TiVSiGe in Cmm2, no. 35, keeping the TiNbSiGe lattice by rev-vdW-DF2 => calculated band-gap energy 0.00 eV
2H-silicon carbide, -1.2% strain applied along the [0001] axis by GFN1-xTB (tight binding) => calculated band-gap energy 2.77 eV; vs observed: unstrained SiC (2H, P63mc): band gap = 3.2 eV
Ca2Pd2Mg in Immm, no. 71, keeping the Ca2Pd2Ag lattice by LDA => calculated band-gap energy 0.00 eV
ScYGaN3 in P3m1, no. 156, keeping the ScInGaN3 lattice by PBE => calculated band-gap energy 0.72 eV
AlP3N4 in P-43m, no. 215 by vdW-DF => calculated band-gap energy 0.00 eV
LiNbO2 in P63/mmc, +1.5% biaxial strain in the (0001) plane by GW (G0W0@PBE) => calculated band-gap energy 2.33 eV
NbMoAlC in P-6m2 by r²SCAN => calculated band-gap energy 0.00 eV
tetragonal rutile tin dioxide, at 4 gigapascals by LDA => calculated band-gap energy 1.06 eV; vs observed: SnO2 (tetragonal, P42/mnm) at ambient pressure: band gap = 3.6 eV
PtS (platinum(II) sulfide) in P4_2/mmc, no. 131, at 16 gigapascals by PW91 => calculated band-gap energy 0.33 eV; vs observed: PtS (P42/mmc) at ambient pressure: band gap = 1.4 eV (powder, diffuse reflectance)
half-Heusler ScPdSb in F-43m, no. 216, at 3 gigapascals by GW (G0W0@PBE) => calculated band-gap energy 0.48 eV; vs observed: ScPdSb (F-43m) at ambient pressure: band gap = 0.23 eV
B1 lithium chloride by PBE0@PBE => calculated band-gap energy 8.56 eV; vs observed: band gap = 9.5 eV (rock-salt, approximate)
rock-salt lithium fluoride, at 10 gigapascals by GW (G0W0@PBE) => calculated band-gap energy 14.73 eV; vs observed: LiF (Fm-3m) at ambient pressure: band gap = 13.6 eV (direct, at zone centre)
W2MoN3 in P-6m2, no. 187 by PBEsol => calculated band-gap energy 0.00 eV
cubic rubidium selenide, ε_biax = -0.75% in the (001) plane by PBEsol => calculated band-gap energy 1.83 eV
ZnTe (zinc telluride) in F-43m, no. 216, ε_biax = -1.2% in the (001) plane by HSE06 => calculated band-gap energy 2.27 eV; vs observed: unstrained ZnTe (cubic, F-43m): band gap = 2.26 eV (300 K)
Nb4CN3 in P4/mmm, no. 123 by PBEsol => calculated band-gap energy 0.00 eV
Y3Mg2Tl in P-3m1, no. 164 by LAK => calculated band-gap energy 0.00 eV
ZrWGe2 in P-6m2 by r²SCAN => calculated band-gap energy 0.00 eV
fcc nickel hydride by LDA => calculated band-gap energy 0.00 eV
cubic antiperovskite potassium auride oxide, ε_biax = -1% in the (001) plane by PBE0@PBE => calculated band-gap energy 2.57 eV
Rb2S in Fm-3m, on the lattice of Rb2Se by PBEsol => calculated band-gap energy 1.79 eV
zinc-blende indium phosphide, ε_biax = -1.5% in the (001) plane by GLLB-SC => calculated band-gap energy 1.48 eV; vs observed: unstrained InP (F-43m): band gap = 1.35 eV (300 K)
rock-salt SrSe in Fm-3m, +1.5% uniaxial strain along [001] by HSE06 => calculated band-gap energy 3.04 eV; vs observed: unstrained SrSe (NaCl structure, Fm-3m): band gap = 3.81 eV (2 K, indirect, X-Gamma)
TaTiWC3 in I4mm by r²SCAN => calculated band-gap energy 0.00 eV
half-Heusler ScAuSn in F-43m by PBEsol (remark: doubtful: the gap is so narrow that the bands may be crossed or inverted) => calculated band-gap energy 0.14 eV
ordered Sc0.5In0.5N in P3m1, no. 156, +3.6% (0001) biaxial strain, out-of-plane dimension fixed by HSE06 => calculated band-gap energy 2.14 eV
AlBN2 in R3m, +1.6% biaxial strain in the (0001) plane by GW (G0W0@PBE) => calculated band-gap energy 4.66 eV
rock-salt CaTe in Fm-3m by revPBE+D3(BJ) => calculated band-gap energy 1.47 eV; vs observed: optical gap = 4.1 eV
ordered Sn0.25Si0.75 in Fmm2, no. 42, keeping the GeSi3 lattice by LAK (remark: doubtful: the k-points may have missed a band edge, or a crossing of bands) => calculated band-gap energy 0.21 eV
NiZn3 in P4/mmm, no. 123, keeping the NiCu3 lattice by PBE => calculated band-gap energy 0.00 eV
BaHgO2 in R-3m, no. 166, ε_biax = -1.5% in the (0001) plane by revPBE => calculated band-gap energy 2.47 eV
zinc-blende ZnO, -3% (111) biaxial strain, out-of-plane dimension fixed by LDA => calculated band-gap energy 0.70 eV; vs observed: unstrained ZnO (zinc blende, F-43m): band gap = 3.27 eV